Simulation summary

tetragonal ordered Zr0.5Ti0.5N (space group P4/mmm) was studied in LDA, where its volume equals 10.4 Å³/atom.
Within PET-OMat-S (machine-learned potential), orthorhombic MnFe2NiB2 (space group Fmm2) (shear strain of +1.8% between the [100] and [010] directions) is found to have an energy relative to the unstrained cell of 1.109 meV/atom and a shear stress of 2.193 GPa.
Experimentally, unstrained PtCoO2 (delafossite, R-3m) has a = 2.823, c = 17.808 Å (hexagonal setting, powder XRD). Within PBEsol, delafossite PtCoO2 (biaxially strained by -0.75% in the (11-20) plane) is found to have a lattice constant c of 17.57 Å, a density of 11.89 g/cm³, a mean distance to the nearest neighbour of 1.901 Å, a shortest distance from Pt to its first shell of neighbours of 1.975 Å, a longest distance from Pt to its first shell of neighbours of 1.975 Å and a strain normal to the (11-20) plane of 0.674 %.
Within revPBE+U, tetragonal Sr2TiSnO6 (space group P4/mmm) (P = 8 GPa) is found to have a volume of 12.8 Å³/atom.
monoclinic ordered Si0.5Ge0.5 (space group C2/m) (biaxially strained by +1.5% in the (100) plane, cell otherwise fixed) was studied in PBEsol, where its hole mass (harmonic mean over directions) equals 0.106 m_e.
Within PBEsol, rhombohedral Ti8C5 (space group R-3m) (biaxially strained by +1% in the (11-20) plane) is found to have a calculated band gap of 0.00 eV.
When Si3N4 (Fd-3m) is measured, the formation enthalpy is -776 kJ/mol, or -1.149 eV/atom (powder, oxide melt drop solution calorimetry). γ-Si3N4 was studied in PET-OMat-S (machine-learned potential), where its formation energy equals -1.01 eV/atom.
Within PBE, trigonal FeMnNi2 (space group P3m1) (in the unit cell of FePtNi2) is found to have a density of states within about 0.2 eV of the Fermi level of 0.871 states/eV per atom, a mean Fermi velocity of 2.870 10⁵ m/s, a spin polarisation near the Fermi level of -45.57 %, a largest spin moment on one atom of 3.203 μB, a Drude plasma energy (mean over directions) of 4.783 eV and a Drude plasma energy (in the basal plane) of 5.132 eV.
Within PBEsol, trigonal ordered Mg0.5Zn0.5Te (space group P3m1) is found to have a lattice constant a of 4.396 Å, a lattice constant c of 21.90 Å, a density of 4.688 g/cm³, a mean distance to the nearest neighbour of 2.679 Å, a shortest distance from Mg to its first shell of neighbours of 2.740 Å and a longest distance from Mg to its first shell of neighbours of 2.795 Å.
tetragonal Ca2ScVO6 (space group I4/m) (biaxially strained by +2% in the (001) plane) was studied in r2SCAN+rVV10, where its energy relative to the unstrained cell equals 8.189 meV/atom and its mean in-plane stress, positive in tension equals 5.609 GPa.
As measured, PtSi (Pnma) has a volume of 14.95 Å³/atom (diffraction). Within r²SCAN, cubic PtSi (space group P213) is found to have a volume of 15.0 Å³/atom.
tetragonal ordered Zr0.75Ti0.25N (space group P4/mmm) (biaxially strained by -0.75% in the (001) plane) was studied in PBE, where its density of states within about 0.2 eV of the Fermi level equals 0.380 states/eV per atom, its energy relative to the unstrained cell equals 2.327 meV/atom and its mean in-plane stress, positive in tension equals -4.539 GPa.
hexagonal Au2AgSn (space group P-6m2) (biaxially strained by +0.8% in the (0001) plane) was studied in BLYP, where its volume equals 24.7 Å³/atom.
Within r²SCAN, hcp Os is found to have a resistivity times mean free path, ρλ (in the basal plane) of 6.480 10⁻¹⁶ Ω m² and a resistivity times mean free path, ρλ (along c) of 4.341 10⁻¹⁶ Ω m².
Within PBEsol, CuGa (space group P4/mmm) is found to have a calculated band gap of 0.00 eV.
cubic Au (space group Im-3m) was studied in r²SCAN, where its mean Fermi velocity equals 14.59 10⁵ m/s.